With r2SCAN+rVV10, we obtain for Pt2RhTe6 (P-31m) a 11 component of the elastic stiffness tensor in Voigt notation of 161 GPa, a 12 component of the elastic stiffness tensor in Voigt notation of 53.3 GPa, a 13 component of the elastic stiffness tensor in Voigt notation of 31.2 GPa, a 33 component of the elastic stiffness tensor in Voigt notation of 58.8 GPa, a 44 component of the elastic stiffness tensor in Voigt notation of 31.8 GPa and a 15 component of the elastic stiffness tensor in Voigt notation of 15.4 GPa. Calculations on Mg6RhAg5 (Immm) with r2SCAN yield a 11 component of the elastic stiffness tensor in Voigt notation of 138 GPa, a 12 component of the elastic stiffness tensor in Voigt notation of 66.9 GPa, a 13 component of the elastic stiffness tensor in Voigt notation of 28.8 GPa, a 22 component of the elastic stiffness tensor in Voigt notation of 92.2 GPa, a 23 component of the elastic stiffness tensor in Voigt notation of 69.0 GPa and a 33 component of the elastic stiffness tensor in Voigt notation of 133 GPa. Calculations on bcc K with r2SCAN yield a 11 component of the elastic stiffness tensor in Voigt notation of 4.0 GPa, a 12 component of the elastic stiffness tensor in Voigt notation of 3.2 GPa and a 44 component of the elastic stiffness tensor in Voigt notation of 2.6 GPa. As measured, it has a C11 of 3.715 GPa (single crystal), a C12 of 3.1 GPa (bcc, 298 K) and a C44 of 1.9 GPa. Calculations on GeO (Pmn21) with r2SCAN+rVV10 yield a 11 component of the elastic stiffness tensor in Voigt notation of 160 GPa, a 12 component of the elastic stiffness tensor in Voigt notation of 9.4 GPa, a 13 component of the elastic stiffness tensor in Voigt notation of 54.0 GPa, a 22 component of the elastic stiffness tensor in Voigt notation of 31.9 GPa, a 23 component of the elastic stiffness tensor in Voigt notation of 5.3 GPa and a 33 component of the elastic stiffness tensor in Voigt notation of 105 GPa. With r2SCAN, we obtain for YAlSi (P-6m2) a 11 component of the elastic stiffness tensor in Voigt notation of 202 GPa, a 12 component of the elastic stiffness tensor in Voigt notation of 77.0 GPa, a 13 component of the elastic stiffness tensor in Voigt notation of 42.7 GPa, a 33 component of the elastic stiffness tensor in Voigt notation of 117 GPa and a 44 component of the elastic stiffness tensor in Voigt notation of 70.3 GPa. Calculations on warwickite-type CoFeO(BO3) with r2SCAN+U yield a 11 component of the elastic stiffness tensor in Voigt notation of 296 GPa, a 12 component of the elastic stiffness tensor in Voigt notation of 108 GPa, a 13 component of the elastic stiffness tensor in Voigt notation of 127 GPa, a 22 component of the elastic stiffness tensor in Voigt notation of 233 GPa, a 23 component of the elastic stiffness tensor in Voigt notation of 107 GPa and a 33 component of the elastic stiffness tensor in Voigt notation of 303 GPa. With r2SCAN+U, we obtain for MgTi4O8 (F-43m) a 11 component of the elastic stiffness tensor in Voigt notation of 189 GPa, a 12 component of the elastic stiffness tensor in Voigt notation of 96.6 GPa and a 44 component of the elastic stiffness tensor in Voigt notation of 78.4 GPa. Calculations on Ag2PdPt3S8 (P2/m) with r2SCAN yield a 44 component of the elastic stiffness tensor in Voigt notation of 27.9 GPa, a 55 component of the elastic stiffness tensor in Voigt notation of 18.1 GPa, a 66 component of the elastic stiffness tensor in Voigt notation of 31.5 GPa, a 15 component of the elastic stiffness tensor in Voigt notation of -0.3 GPa, a 25 component of the elastic stiffness tensor in Voigt notation of -3.6 GPa and a 35 component of the elastic stiffness tensor in Voigt notation of 1.0 GPa. Calculations on Ca4Al2Si2O11 (C2) with r2SCAN yield a 11 component of the elastic stiffness tensor in Voigt notation of 272 GPa, a 12 component of the elastic stiffness tensor in Voigt notation of 111 GPa, a 13 component of the elastic stiffness tensor in Voigt notation of 60.6 GPa, a 22 component of the elastic stiffness tensor in Voigt notation of 286 GPa, a 23 component of the elastic stiffness tensor in Voigt notation of 64.2 GPa and a 33 component of the elastic stiffness tensor in Voigt notation of 351 GPa. Calculations on NiAu2(NH3)2(CN)4 (C2/c) with r2SCAN+rVV10 yield a 46 component of the elastic stiffness tensor in Voigt notation of -1.9 GPa. Calculations on Y2Au4InAl3 (P-4m2) with r2SCAN yield a 11 component of the elastic stiffness tensor in Voigt notation of 145 GPa, a 12 component of the elastic stiffness tensor in Voigt notation of 73.5 GPa, a 13 component of the elastic stiffness tensor in Voigt notation of 97.2 GPa, a 33 component of the elastic stiffness tensor in Voigt notation of 145 GPa, a 44 component of the elastic stiffness tensor in Voigt notation of 37.5 GPa and a 66 component of the elastic stiffness tensor in Voigt notation of 33.1 GPa. Calculations on La6Al2GeS14 (P3) with r2SCAN yield a 15 component of the elastic stiffness tensor in Voigt notation of 2.0 GPa. With r2SCAN, we obtain for SrZnB2O5 (C2) a 44 component of the elastic stiffness tensor in Voigt notation of 14.6 GPa, a 55 component of the elastic stiffness tensor in Voigt notation of 40.8 GPa, a 66 component of the elastic stiffness tensor in Voigt notation of 40.9 GPa, a 15 component of the elastic stiffness tensor in Voigt notation of -25.6 GPa, a 25 component of the elastic stiffness tensor in Voigt notation of 11.3 GPa and a 35 component of the elastic stiffness tensor in Voigt notation of 9.2 GPa. With r2SCAN, we obtain for LaNi2Ga (Pmmn) a 11 component of the elastic stiffness tensor in Voigt notation of 175 GPa, a 12 component of the elastic stiffness tensor in Voigt notation of 47.2 GPa, a 13 component of the elastic stiffness tensor in Voigt notation of 63.8 GPa, a 22 component of the elastic stiffness tensor in Voigt notation of 126 GPa, a 23 component of the elastic stiffness tensor in Voigt notation of 70.3 GPa and a 33 component of the elastic stiffness tensor in Voigt notation of 125 GPa. With r2SCAN+rVV10, we obtain for C9H7BrCuN3O2 (P-1) a 44 component of the elastic stiffness tensor in Voigt notation of 23.9 GPa, a 55 component of the elastic stiffness tensor in Voigt notation of 21.0 GPa, a 66 component of the elastic stiffness tensor in Voigt notation of 12.0 GPa, a 14 component of the elastic stiffness tensor in Voigt notation of 12.4 GPa, a 15 component of the elastic stiffness tensor in Voigt notation of -10.0 GPa and a 16 component of the elastic stiffness tensor in Voigt notation of -5.0 GPa. Calculations on Y2NpN4 (Pbam) with r2SCAN yield a 11 component of the elastic stiffness tensor in Voigt notation of 341 GPa, a 12 component of the elastic stiffness tensor in Voigt notation of 112 GPa, a 13 component of the elastic stiffness tensor in Voigt notation of 84.0 GPa, a 22 component of the elastic stiffness tensor in Voigt notation of 236 GPa, a 23 component of the elastic stiffness tensor in Voigt notation of 136 GPa and a 33 component of the elastic stiffness tensor in Voigt notation of 333 GPa.